monoclinic InGa₂PAs₂ (Cm); HSE06; calculated widest gap near the Fermi level: 1.165 eV; calculated gap between filled and empty levels: 1.165 eV
Ag2SeO4 (Fddd), Li substituting for Ag, 1 in 8; r2SCAN+D3(BJ)+SOC; calculated widest gap near the Fermi level: 0.949 eV; calculated gap between filled and empty levels: 0.949 eV
Ca3Mg2Cu2P4 (P-3m1); MN12-SX; calculated widest gap near the Fermi level: 1.097 eV; calculated gap between filled and empty levels: 1.097 eV
Mg3In2SnO8 (Cm), neutral Mg vacancy (site 1 of 3), 28-atom cell; HSE06; calculated widest gap near the Fermi level: 1.859 eV; calculated gap between filled and empty levels: 1.859 eV; net spin moment of the cell: 2 μB; largest spin moment on one atom: 0.832 μB
tetragonal CsF₂ (I4/mmm), substitutional Rb impurity at the Cs site, 1 in 18; HSE06; calculated widest gap near the Fermi level: 3.654 eV; calculated gap between filled and empty levels: 3.654 eV
orthorhombic Ga₆AlSb₇ (Imm2); HSE06; calculated widest gap near the Fermi level: 0.918 eV; calculated gap between filled and empty levels: 0.918 eV
hexagonal BaSi₄O₉ (P6̄c2), substitutional Nb impurity at the Si site (6-fold site), 1 in 8; HSE06; calculated widest gap near the Fermi level: 3.495 eV; calculated gap between filled and empty levels: 1.835 eV; net spin moment of the cell: 1 μB; largest spin moment on one atom: 0.787 μB
BiNbO4 (P-1); mBEEF; calculated widest gap near the Fermi level: 2.989 eV; calculated gap between filled and empty levels: 2.989 eV; vs measured: optical gap 3.36 eV (at an unstated temperature, by diffuse reflectance, on a polycrystal)
cubic BaSrHgSn (F4̄3m), neutral Hg on the Ba site, 32-atom cell; HSE06 (remark: doubtful); calculated widest gap near the Fermi level: 0.250 eV; calculated gap between filled and empty levels: 0.250 eV
monoclinic Sc₃In₂Al₃N₈ (P2/m), neutral vacancy on the N sublattice (site 1 of 3), 32-atom cell; r2SCAN+rVV10; calculated widest gap near the Fermi level: 1.050 eV; calculated gap between filled and empty levels: 0.000 eV
monoclinic InGa₅Sb₆ (P2), substitutional Si impurity at the Sb site (next to 3 Ga and 1 In), 1 in 12; HSE06; calculated widest gap near the Fermi level: 0.690 eV; calculated gap between filled and empty levels: 0.000 eV
Sr2Mn2OSe2F2 (I4/mmm); HISS; calculated widest gap near the Fermi level: 3.501 eV; calculated gap between filled and empty levels: 3.501 eV; largest spin moment on one atom: 4.295 μB
monoclinic Mg₃Cd₃SSe₅ (Cm), substitutional Bi impurity at the Mg site (site 2 of 3), 1 in 9; AM05 (remark: doubtful: the moment doesn't fit the electron count, so bands are partly filled on this k-mesh); calculated widest gap near the Fermi level: 1.393 eV; calculated gap between filled and empty levels: 0.000 eV
triclinic Cd₃Hg₂ZnTe₆ (P1), neutral Zn on the Cd site (site 2 of 3), 36-atom cell; HSE06; calculated widest gap near the Fermi level: 1.073 eV; calculated gap between filled and empty levels: 1.073 eV
monoclinic Sn₃GeSe₄ (Pm); optB88-vdW; calculated widest gap near the Fermi level: 0.688 eV; calculated gap between filled and empty levels: 0.688 eV
bromargyrite (silver monobromide), neutral vacancy on the Br sublattice, 32-atom cell; PBEsol; calculated widest gap near the Fermi level: 1.058 eV; calculated gap between filled and empty levels: 0.000 eV; vs measured: undoped AgBr (Fm-3m): band gap 2.68 eV (indirect)
wurtzite magnesium selenide (P6₃mc), substitutional Bi impurity at the Se site, 1 in 36; HSE06; calculated widest gap near the Fermi level: 1.374 eV; net spin moment of the cell: 1 μB; largest spin moment on one atom: 0.346 μB; vs measured: undoped MgSe (zincblende, F-43m): band gap 4.0 eV
rhombohedral BaSrTe₂ (R3̄m), neutral vacancy on the Te sublattice, 28-atom cell; r²SCAN (remark: doubtful: the moment doesn't fit the electron count, so bands are partly filled on this k-mesh); calculated widest gap near the Fermi level: 1.335 eV; calculated gap between filled and empty levels: 0.000 eV
triclinic Pb₆SnS₃Se₄ (P1); HSE06; calculated widest gap near the Fermi level: 0.455 eV; calculated gap between filled and empty levels: 0.455 eV
tetragonal In₅AlSb₆ (P4̄m2), substitutional As impurity at the Sb site (site 2 of 3), 1 in 24; r²SCAN; calculated widest gap near the Fermi level: 0.259 eV; calculated gap between filled and empty levels: 0.259 eV
orthorhombic TiI₂O₇ (Cmc2₁), substitutional Se impurity at the O site (site 1 of 4), 1 in 28; DD-RSH-CAM; calculated widest gap near the Fermi level: 2.960 eV; calculated gap between filled and empty levels: 2.960 eV
trigonal Ba₂SrBr₆ (P31m), neutral interstitial Ba, 27-atom cell; r²SCAN; calculated widest gap near the Fermi level: 3.844 eV; calculated gap between filled and empty levels: 0.000 eV
HfTi2O6 (P1); PBEsol0; calculated widest gap near the Fermi level: 4.752 eV; calculated gap between filled and empty levels: 4.752 eV
rhombohedral Cd₃HgZn₄Te₈ (R3m); PBEsol (remark: doubtful: it relaxed to a cell whose proportions differ from the given one's by over 8%); calculated widest gap near the Fermi level: 0.343 eV; calculated gap between filled and empty levels: 0.343 eV
SiO2 (C2/c); DD-RSH-CAM; calculated widest gap near the Fermi level: 10.93 eV; calculated gap between filled and empty levels: 10.93 eV; vs measured: SiO2 (phase not stated): band gap 9.0 eV (300 K)
monoclinic W₃MoSSe₇ (Pm), neutral W on the Se site (site 4 of 7), 24-atom cell; HSE06; calculated widest gap near the Fermi level: 0.243 eV; calculated gap between filled and empty levels: 0.000 eV; net spin moment of the cell: 2 μB; largest spin moment on one atom: 1.322 μB
rhombohedral Ag₃TeSe₃Br (R3m), substitutional Bi impurity at the Se site, 1 in 12; r²SCAN; calculated widest gap near the Fermi level: 0.660 eV; calculated gap between filled and empty levels: 0.660 eV
orthorhombic GaAl₃Sb₄ (Amm2), substitutional As impurity at the Sb site (next to 4 Al), 1 in 16; HSE06; calculated widest gap near the Fermi level: 1.262 eV; calculated gap between filled and empty levels: 1.262 eV
AlBr4 (P-1); vdW-DF-cx; calculated widest gap near the Fermi level: 1.835 eV; calculated gap between filled and empty levels: 1.835 eV
tetragonal Cd₃Zn₂Te₅ (I4̄m2); optB88-vdW; calculated widest gap near the Fermi level: 0.697 eV; calculated gap between filled and empty levels: 0.697 eV; vs measured: Zn0.40Cd0.60Te (alloy, F-43m): band gap 1.84 eV (film, 4.5 K, exciton photoluminescence plus binding energy)
trigonal In₈Se₇S (P3m1), neutral vacancy on the Se sublattice (site 2 of 7), 48-atom cell; r2SCAN+D3(BJ); calculated widest gap near the Fermi level: 0.711 eV; calculated gap between filled and empty levels: 0.711 eV
layered lithium niobite; r²SCAN; calculated widest gap near the Fermi level: 2.273 eV; calculated gap between filled and empty levels: 1.844 eV